Simulation summary

With r²SCAN+DMFT at 600 K with a fixed double counting, paramagnetic, we obtain for L12 MnPt3 [Pm-3m] a PM-state E_gap (DMFT) of 0.0 eV, a maximum DMFT instantaneous local moment √⟨m_z²⟩ of 4.03 μ_B and a largest long-lived local moment along one axis in paramagnetic DMFT of 3.91 μ_B.
Calculations on Zr4Co4Si7 [I4/mmm, no. 139] with DFT-r2SCAN yield a G-modulus of 127 GPa and a modulus of elasticity of 312 GPa.
Calculations on Cu2MoO4 [Fddd, no. 70] with r²SCAN+U yield a D_calc of 4.19 g/cm³ and a formation energy ΔEcp relative to the most competing phases of 76 meV atom⁻¹.
Calculations on AgAsF6 [Fm-3m, no. 225] with DFT-r2SCAN yield a bulk elastic modulus of 31 GPa.
Calculations on Na2Mo3Te3O16 [C2] with DFT-r2SCAN yield a ΔHf of -1.75 eV per atom.
Calculations on a (010)-oriented NbGaGe surface [Fdd2, no. 43] with DFT-r2SCAN yield a γ_surf of 1.83 J/m2.
With DFT-r2SCAN, we obtain for NaAgCdSe2 [P2/m] a ΔHf of -0.75 eV per atom.
Calculations on TaV5C3 [C2/m, no. 12] with DFT-r2SCAN yield an average volume per atom of 11.6 Å3/atom.
With DFT (LDA), we obtain for X2-Sc2SiO5 [C2/c, no. 15] (compare: mixture) a band gap calculated within the local density approximation of 4.57 eV.
Calculations on Th2CN [R-3m] with DFT-r2SCAN yield a D_calc of 11.05 g/cm³, a formation energy ΔEcp relative to the most competing phases of -3 meV atom⁻¹, a cohesive energy of 7.17 eV per atom and a total density of states (TDOS) at EF of 0.31 per eV per atom.
Calculations on rutile MnO2 with DFT-PBEsol yield a maximum local magnetic moment of 2.14 μ_B, a saturation magnetisation μ_0M_s of 0.00 T and an energy gain of the FM state over the most stable alternative spin configuration of -133 meV per magnetic atom. As measured, it has an ordered moment of 2.34 μB (rutile, for Mn, neutron scattering).
With DFT-r2SCAN, we obtain for Ti2In2N [P-3m1] an average volume per atom of 16.4 Å3/atom.
Calculations on a (001)-oriented TaMoN surface [P4/nmm, no. 129] with DFT-r2SCAN yield a work function φ of 2.68 eV.
Calculations on a (001)-oriented chalcopyrite MgGeP2 surface with DFT-r2SCAN yield a γ_surf of 0.96 J/m2.
Calculations on Al4GeO8 [C2/m, no. 12] with DFT-HSE06 yield a calculated bandgap energy of 5.95 eV.
With the RPA on the bulk modulus (on r²SCAN's orbitals), we obtain for In4AsP3 [I-42m] a RPA bulk modulus of 68 GPa.
Calculations on Hf3Si2 [P4/mbm, no. 127] with revTPSS yield a magnetic moment of 0.00 μ_B/atom.
Calculations on Sc3Ni3Al [Cmcm, no. 63] with DFT-r2SCAN yield a calculated bandgap energy of 0.00 eV.
Calculations on a (116)-oriented Pd5Au2Sn surface [I4/mmm, no. 139] with DFT-r2SCAN yield a γ_surf of 1.41 J/m2.
Calculations on Hf2CoAl3 [P63/mmc, no. 194] with DFT-r2SCAN yield a ΔHf of -0.53 eV per atom.
With DFT-r2SCAN, we obtain for SrAl2As2O7 [R32, no. 155] a D_calc of 3.63 g/cm³, a formation energy ΔEcp relative to the most competing phases of 1 meV atom⁻¹ and a cohesive energy of 5.41 eV per atom.
Calculations on VSn2 [Fddd, no. 70] with DFT-r2SCAN yield a bulk elastic modulus of 68 GPa.
Calculations on a (0001)-oriented Ba2NiZn surface [P63/mmc, no. 194] (non-spin-polarized) with r²SCAN+rVV10 yield a γ_surf of 0.30 J/m2.
With DFT-PBEsol, we obtain for ZrSi2O6 [C2/c, no. 15] (compare: mixture) a volume calculated with the PBEsol functional of 12.89 Å3/atom and an energy of formation ΔEf (GGA-PBEsol) of -3.043 eV per atom.
With derived from VASP (r²SCAN) and from the RPA on formation and cohesion (on r²SCAN's orbitals), we obtain for Ru4Pt3 [R-3m, no. 166] a shift in formation energy E_f on going from DFT to RPA of -0.02 eV per atom.
Calculations on a (011)-oriented TiAsTe surface [Immm, no. 71] with r²SCAN+rVV10 yield a γ_surf of 0.59 J/m2.
Calculations on the (10-17) surface of MgVO2 [R-3m] with r²SCAN+U (remark: may be polar) yield a γ_surf of 1.76 J/m2.
With DFT-r2SCAN, we obtain for baghdadite (Ca3ZrSi2O9) a calculated bandgap energy of 5.22 eV.
Calculations on a (211)-oriented CuSbAs2 surface [I-42d, no. 122] with r²SCAN+rVV10 yield a γ_surf of 0.66 J/m2.
Calculations on ordered Hf0.5Zr0.5O2 [P21, no. 4] with DFT-HSE06 yield a calculated minimum vertical gap between the valence and conduction bands of 5.85 eV.
With r²SCAN+rVV10, we obtain for LaNiAs2 [P4/nmm] a ΔHf of -1.01 eV per atom.
With DFT-r2SCAN, we obtain for a (110)-oriented MnSn2 surface [I4/mcm, no. 140] a γ_surf of 0.68 J/m2.